{"compound": "In2GaSe2S", "space_group": "P3m1", "system": "at 1 GPa", "method": "HSE06+D3", "remark": "doubtful: the cell may not be fully relaxed", "theoretical band-gap energy [eV]": 1.43}
{"compound": "spinel Li2MoO4", "method": "DFT-PBEsol", "bulk elastic modulus [GPa]": 72}
{"compound": "CsMnSb", "space_group": "P4/nmm", "method": "SCAN", "electron effective mass [mₑ]": 0.28}
{"compound": "CaTiH4", "space_group": "R-3m", "system": "on the lattice of SrTiH4", "method": "DFT (r2SCAN)", "single-crystal elastic constant C33 [GPa]": 120.0, "single-crystal elastic constant C44 [GPa]": 50.30, "Voigt-Reuss-Hill Poisson ratio ν_VRH": 0.156, "aggregate compressional wave velocity V_P [km/s]": 6.697, "S-wave velocity of the polycrystalline material [km/s]": 4.276, "Debye temperature from elastic constants [K]": 635.1}
{"compound": "ordered Mg0.25Cd0.25Zn0.25Hg0.25Te", "space_group": "Pmm2", "method": "mBJ", "theoretical direct gap E_g,dir [eV]": 1.495}
{"compound": "HfSiO4", "space_group": "F-43m", "experimental value": "HfSiO4 (I41/amd): volume 10.73 Å³/atom (diffraction)", "method": "DFT (r2SCAN)", "volume [Å^3/atom]": 23.0}
{"compound": "MgHgZn3S5", "space_group": "Imm2", "system": "on the lattice of MgHgZn3Se5", "method": "DFT (r2SCAN)", "electron effective mass [mₑ]": 0.18}
{"compound": "Cr2VNb2N5", "space_group": "P-1", "system": "C2/m order", "method": "PBEsol+DMFT", "largest local d moment surviving at long times in the paramagnet [μ_B]": 2.633, "maximum short-time (τ = 0) d-shell moment [μ_B]": 2.902}
{"compound": "CdAl4SbAs3Se", "space_group": "Pm", "system": "+2.25% biaxial strain in the (100) plane, other dimensions held", "method": "PBE0-1/3", "theoretical band-gap energy [eV]": 2.60}
{"compound": "CdAl4Sb4Se", "space_group": "R3m", "system": "+1.2% uniaxial strain along [11-20]", "method": "DFT (LDA)", "hole conductivity effective mass (directional harmonic mean) [mₑ]": 0.176}
{"compound": "Ag2PbSe3", "space_group": "Cmc21", "method": "MACE-MPA-0 (machine-learned potential)", "VRH shear modulus G [GPa]": 6.55, "modulus of elasticity (Hill average) [GPa]": 18.69, "Voigt-Reuss-Hill Poisson ratio ν_VRH": 0.426, "aggregate compressional wave velocity V_P [km/s]": 2.873, "S-wave velocity of the polycrystalline material [km/s]": 1.031, "Debye temperature from elastic constants [K]": 112.7}
{"compound": "SrVAsO6", "space_group": "P312", "method": "hybrid DFT (HSE06)", "theoretical band-gap energy [eV]": 3.16}
{"compound": "GdY2Ag3In3", "space_group": "Amm2", "system": "+0.5% biaxial strain in the (001) plane", "method": "PET-OMat-S (machine-learned potential)", "strain-induced change in total energy [meV atom⁻¹]": 0.402, "mean in-plane stress σ_∥ (positive = tensile) [GPa]": 0.522}
{"compound": "Mn12Si5", "space_group": "R32", "method": "DFT-PBEsol", "net magnetization [μB per atom]": 0.95}
{"compound": "SrRu2S6", "space_group": "P-31m", "method": "DFT (r2SCAN)", "volume [Å^3/atom]": 19.0}
{"compound": "Na2SiMoN4", "space_group": "I-4", "method": "DFT (r2SCAN)", "electron effective mass [mₑ]": 1.55}
{"compound": "ordered Sc3Hf0.5Zr0.5O", "space_group": "Cm", "method": "DFT (r2SCAN)", "bulk elastic modulus [GPa]": 91}
{"compound": "TlUF6", "space_group": "R-3", "method": "SOGGA", "theoretical band-gap energy [eV]": 0.80}
{"compound": "ordered CuIn0.25Ga0.25Al0.5S2", "space_group": "Amm2", "system": "+2% uniaxial strain along [100]", "method": "DFT-PBEsol", "volume [Å^3/atom]": 19.0}
{"compound": "C8H12N4", "space_group": "P-1", "method": "HSE06+D3", "electron effective mass [mₑ]": 3.04}
{"compound": "FeCo2Ni2", "space_group": "R3m", "system": "+1.5% biaxial strain in the (0001) plane", "method": "DFT-PBEsol", "volume [Å^3/atom]": 10.8}
{"compound": "ordered Mg0.25Cd0.5Hg0.25S", "space_group": "P3m1", "method": "DFT-PBEsol", "remark": "without LO-TO splitting", "ω_max(Γ) [cm-1]": 351}
{"compound": "Ir3Se2Te4", "space_group": "C2/m", "system": "+1.5% uniaxial strain along [100], other dimensions held", "method": "hybrid DFT (HSE06)", "theoretical band-gap energy [eV]": 0.00}
{"compound": "TaRh", "space_group": "R-3m", "method": "DFT-PBEsol", "bulk elastic modulus [GPa]": 239}
{"compound": "Mg2AsN3", "space_group": "Cmce", "system": "on the lattice of Mg2PN3", "method": "DFT (r2SCAN)", "mean nearest-neighbour distance [Å]": 1.821, "mean As-site bond distance (CN = 4) [Å]": 1.744}
{"compound": "Sr2CuSb2O8", "space_group": "C2/m", "system": "on the lattice of Sr2CuP2O8", "method": "PBEsol+DMFT", "largest local d moment surviving at long times in the paramagnet [μ_B]": 0.817, "maximum short-time (τ = 0) d-shell moment [μ_B]": 0.927}
{"compound": "AgCu", "space_group": "P4/mmm", "system": "+2% uniaxial strain along [100], other dimensions held", "method": "AM05", "theoretical band-gap energy [eV]": 0.00}
{"compound": "Si2CO6", "space_group": "C2", "method": "DFT-PBEsol", "ε_s": 5.6}
{"compound": "Cs2Pb2STe2", "space_group": "C2/m", "method": "MACE-MPA-0+D3(BJ) (machine-learned potential)", "volume [Å^3/atom]": 43.2}
{"compound": "SrSnS3", "space_group": "Cmcm", "method": "DFT-PBEsol", "lowest ω_opt(Γ) (< 0 if imaginary) [cm-1]": 48.61}
{"compound": "CsAs4N3O6", "space_group": "P6/mmm", "method": "HSE06+BSE", "binding energy of the first direct exciton [eV]": 1.341, "reflectance at 589 nm [%]": 11.04, "real part of the complex refractive index at 589 nm": 1.995}
{"compound": "La3Sn4Ge2", "space_group": "C2/m", "system": "on the lattice of La3Al4Ge2", "method": "r2SCAN+SOC", "density of states within about 0.2 eV of the Fermi energy [states/eV per atom]": 0.573}